Simulation summary

## ordered Al₀.₂Sc₀.₈N (space group I4/m, No. 87)
r²SCAN results
D_calc: 4.220 g/cc
mean nearest-neighbour distance: 2.162 Å
lattice constant a: 6.988 Å
lattice parameter c: 4.461 Å
Al-site bond length averaged over the 6 nearest neighbours: 2.163 Å

## RhAgIr₆ (space group P4/mmm, No. 123)
PET-OMat-S (machine-learned potential) results
remark: without LO-TO splitting
highest optical phonon frequency at Γ: 220 cm^-1

## Ti₂In₃ (space group P4/m, No. 83)
r²SCAN results
near-Fermi-level density of states (DOS, window half-width ≈ 0.2 eV): 0.599 states/eV per atom
modulus of rigidity (Hill average): 54.62 GPa
VRH Young's modulus: 137.8 GPa
c11: 160.5 GPa
c12: 64.19 GPa
c13: 67.87 GPa

## LiAgC2 (space group P-6m2), +1.5% biaxial strain in the (0001) plane
HSE06 results
ε⊥ (normal to the (0001) plane): -0.018 %

## BaInTe2F (space group P4/mmm)
LDA results
formation energy: -1.44 eV per atom

## MnIr₂Ge (space group Fm3̄m, No. 225), constrained to the ZnIr₂Ge lattice
WC results
net magnetic moment μ: 1.23 μB/atom

## CoPt₇Ge₄ (space group Pm, No. 6)
SevenNet-0 (machine-learned potential) results
remark: doubtful: it relaxed to a cell whose proportions differ from the given one's by over 8%
cell volume per atom: 15.6 Å3/atom

## SnB₂MoO₆ (space group R3̄, No. 148)
r²SCAN results
net magnetic moment μ: 0.20 μB/atom

## Ga3B5N5P3 (space group P3m1), on the lattice of Al3B5N5P3
r2SCAN+D3(BJ) results
computed bandgap: 0.00 eV

## YTeCl, 2D slab, constrained to the BiTeCl lattice
PBEsol results
remark: doubtful
valence band maximum below the vacuum level: 6.14 eV

## In3GaTe4, sheet
r²SCAN results
remark: doubtful
valence band maximum below the vacuum level: 5.64 eV

## As₃SeS₂Cl₃ (space group P1, No. 1), ordering with P1 symmetry, 33% of pairs unlike
PET-OMat-S (machine-learned potential) results
remark: doubtful: it includes the strain energy of another functional's geometry
configurational energy (R3 ordering taken as zero): 65.58 meV atom⁻¹

## hexagonal diamond Si (space group P63/mmc), +0.75% shear strain between [11-20] and [0001]
vdW-DF3-opt1 results
remark: doubtful
CBM effective mass: 0.27 m₀
experiment: unstrained Si (Fd-3m): electron mass 0.26 mₑ (a conductivity mass)

## RbAlS₂ (space group C2/c, No. 15)
r²SCAN results
cell volume per atom: 28.5 Å3/atom

## ordered AlP₀.₅As₀.₅ (space group R3m, No. 160), (101̄0) plane strained biaxially by -0.8%
PBEsol results
energy relative to the unstrained structure: 1.420 meV atom⁻¹
direction-averaged in-plane stress σip (positive for tension): -1.267 GPa

## LiScTe₂ (space group Pnnm, No. 58)
M06-SX results
remark: doubtful: it includes the strain energy of another functional's geometry
configurational energy (P3̄m1 ordering taken as zero): 50.03 meV atom⁻¹

## AgTaO3 (space group C2/m)
LAK results
median energy of optical transitions: 7.825 eV

## TiNbSi₂As₂ (space group P4mm, No. 99)
r²SCAN results
c33: 305.0 GPa
c44: 88.84 GPa
isotropic Poisson ratio (VRH): 0.210
speed of sound (longitudinal, polycrystalline): 6.910 km s⁻¹
shear sound speed (polycrystalline): 4.184 km s⁻¹
Debye temperature ΘD from the average sound velocity: 547.2 K

## Sc₆In₂CN (space group P4/mmm, No. 123)
r2SCAN+rVV10 results
computed bandgap: 0.00 eV

## ordered MnRu₂Si₀.₅Ge₀.₅ (space group P4/mmm, No. 123)
PBEsol results
lowest zone-center optical phonon frequency (negative if imaginary): 137.1 cm^-1

## Co₂Al₃ (space group P3̄m1, No. 164)
rMS-RPBEl results
near-Fermi-level density of states (DOS, window half-width ≈ 0.2 eV): 0.785 states/eV per atom

## TiNbCo4 (space group R3m)
PET-OMat-S (machine-learned potential) results
cell volume per atom: 12.4 Å3/atom

## Na₃AlF₆ (space group I4/mmm, No. 139), P = 20 GPa
LDA results
cell volume per atom: 10.7 Å3/atom
experiment: Na3AlF6 (P21/c) at ambient pressure: volume 11.79 Å³/atom (295 K, diffraction)

## Ta4MgC2As (space group P-6m2)
PBEsol results
incompressibility: 166 GPa

## Sc₅Co₄Si (space group P4/mmm, No. 123)
SevenNet-l3i5 (machine-learned potential) results
remark: without LO-TO splitting
highest optical phonon frequency at Γ: 295 cm^-1

## C₃₂H₃₀O₈S₂ (space group P1̄, No. 2)
HSE06+D3(BJ) results
computed min. direct gap: 1.235 eV
directional harmonic mean hole mass ⟨1/mh*⟩⁻¹: 5.639 m₀

## NbZrN₂ (space group C2/m, No. 12)
r²SCAN results
near-Fermi-level density of states (DOS, window half-width ≈ 0.4 eV): 0.388 states/eV per atom

## Co₃Pt₂PdNi₂ (space group Pmmm, No. 47), under uniaxial strain of +2.4% in the [001] direction
rSCAN results
near-Fermi-level density of states (DOS, window half-width ≈ 0.2 eV): 0.817 states/eV per atom
degree of spin polarisation around EF: -63.87 %
largest local magnetic moment (spin contribution): 2.142 μ_B

## cubic spinel CdIn₂O₄, P = 4 GPa
r²SCAN results
cell volume per atom: 13.7 Å3/atom
experiment: CdIn2O4 (Fd-3m) at ambient pressure: volume 13.75 Å³/atom (diffraction)

## Cu₂ZnSiS₂Se₂ (space group P1, No. 1)
PBEsol results
CBM effective mass: 0.15 m₀

## Hf2Mn3Ga (space group R-3m)
PET-OMat-S (machine-learned potential) results
formation energy: -0.34 eV per atom

## TaPd₆Al (space group P4/mmm, No. 123)
r²SCAN results
computed bandgap: 0.00 eV